As measured, Li2CO3 (C2/c) has a formation enthalpy of -1215.9 kJ/mol, or -2.1003 eV/atom (298 K). When zabuyelite (Li2CO3) (C2/c) is calculated with DFT (PBE) (remark: doubtful: it includes the strain energy of another functional's geometry), the ΔEf is -1.91 eV atom⁻¹. We ran DFT (PBE) on CuPt-ordered Ga2PAs (R3m, no. 160) and found that its ΔEf is -0.37 eV atom⁻¹. We ran DFT (PBE) on orthorhombic PdPtGeSi (Pmn2_1, no. 31) (remark: doubtful: it includes the strain energy of another functional's geometry) and found that its ΔEf is -0.53 eV atom⁻¹. When orthorhombic IrNiGeSi (Pmc2_1, no. 26) is calculated with DFT (PBEsol), the ΔEf is -0.52 eV atom⁻¹. When monoclinic IrCoSi2 (P2_1, no. 4) is calculated with DFT (PBE) (remark: doubtful: it includes the strain energy of another functional's geometry), the ΔEf is -0.54 eV atom⁻¹. We ran DFT-LDA on cubic La3BiAl4O12 (Im-3m, no. 229) (remark: doubtful: it includes the strain energy of another functional's geometry) and found that its ΔEf is -3.30 eV atom⁻¹. We ran r2SCAN meta-GGA on half-Heusler ZrCoBi and found that its ΔEf is -0.43 eV atom⁻¹. When monoclinic SnSi2O6 (C2, no. 5) is calculated with DFT (PBE), the ΔEf is -2.30 eV atom⁻¹. We ran r2SCAN meta-GGA on monoclinic GeSSe (P2/m, no. 10) (remark: doubtful: it includes the strain energy of another functional's geometry) and found that its ΔEf is -0.20 eV atom⁻¹. We ran PET-MAD-S 1.6 (machine-learned potential) on orthorhombic YInSc2N4 (Pmm2, no. 25) and found that its ΔEf is -1.56 eV atom⁻¹. When Al3Ga3As4Sb2 (Cm) is calculated with r²SCAN+D3(BJ) (remark: doubtful: it includes the strain energy of another functional's geometry), the ΔEf is -0.39 eV atom⁻¹. We ran MS2 on α-InI3O9 (remark: doubtful: it includes the strain energy of another functional's geometry) and found that its ΔEf is -0.73 eV atom⁻¹. When cubic KLaHfTiO6 (F-43m, no. 216) is calculated with DFT (PBE), the ΔEf is -3.11 eV atom⁻¹. We ran r2SCAN meta-GGA on monoclinic TaGeSi (Cm, no. 8) and found that its ΔEf is -0.24 eV atom⁻¹. We ran DFT (PBEsol) on monoclinic HfSnO4 (P2_1/m, no. 11) and found that its ΔEf is -2.64 eV atom⁻¹. We ran DFT (PBEsol) on rhombohedral MgCdGa4O8 (R3m, no. 160) and found that its ΔEf is -1.95 eV atom⁻¹. When CdZn5Se5Te (Cm) is calculated with DFT (PBEsol), the ΔEf is -0.59 eV atom⁻¹. We ran DFT (PBEsol) on InAlO3 (R32) (remark: doubtful: it includes the strain energy of another functional's geometry) and found that its ΔEf is -2.26 eV atom⁻¹. We ran DFT (PBE) on hexagonal Na8Mg3InPb4 (P-6m2, no. 187) and found that its ΔEf is -0.14 eV atom⁻¹. When orthorhombic La2Zn6Sn2Ge (Amm2, no. 38) is calculated with DFT (PBEsol), the ΔEf is -0.40 eV atom⁻¹. We ran r2SCAN meta-GGA on orthorhombic YScAlInN4 (Pmm2, no. 25) and found that its ΔEf is -1.20 eV atom⁻¹. We ran DFT-LDA on trigonal ScGe2SbTe5 (P3m1, no. 156) (remark: doubtful: it includes the strain energy of another functional's geometry) and found that its ΔEf is -0.39 eV atom⁻¹. As measured, Si3N4 (P31c) has a formation enthalpy of -828.9 kJ/mol (α). When α-silicon nitride is calculated with DFT (PBE) (remark: doubtful: it includes the strain energy of another functional's geometry), the ΔEf is -0.99 eV atom⁻¹. We ran r2SCAN meta-GGA on trigonal LaLuO3 (lanthanum lutetium oxide) (P3m1, no. 156) (remark: doubtful: it includes the strain energy of another functional's geometry) and found that its ΔEf is -3.81 eV atom⁻¹. We ran revTPSS on monoclinic RbReN2F2 (C2/c, no. 15) (remark: doubtful: it includes the strain energy of another functional's geometry) and found that its ΔEf is -0.95 eV atom⁻¹. When trigonal InGaSb2 (P3m1, no. 156) is calculated with PET-MAD-S 1.6 (machine-learned potential), the ΔEf is -0.20 eV atom⁻¹. When GaAlN2 (P3m1) is calculated with PET-OMat-S (machine-learned potential), the ΔEf is -0.98 eV atom⁻¹. In the lab, NaF (Fm-3m) shows a formation enthalpy of -137.1 kcal/mol (villiaumite). When rock-salt sodium fluoride (Fm-3m, no. 225) is calculated with DFT (PBEsol), the ΔEf is -2.69 eV atom⁻¹. We ran r²SCAN+D3(BJ) on rhombohedral K2SeBr3Cl3 (R-3m, no. 166) and found that its ΔEf is -1.27 eV atom⁻¹. When monoclinic SiGe (C2/c, no. 15) is calculated with DFT (PBEsol), the ΔEf is 0.01 eV atom⁻¹. As measured, NaTaO3 (orthorhombic perovskite, Pnma) has a formation enthalpy of -1378 kJ/mol (powder, 298 K, oxide melt solution calorimetry with thermochemical cycle). We ran DFT-LDA on rhombohedral NaTaO3 (sodium tantalate) (R-3, no. 148) (remark: doubtful: it includes the strain energy of another functional's geometry) and found that its ΔEf is -2.91 eV atom⁻¹. When AlBN2 (Cm) is calculated with r2SCAN meta-GGA (remark: doubtful: it includes the strain energy of another functional's geometry), the ΔEf is -1.24 eV atom⁻¹.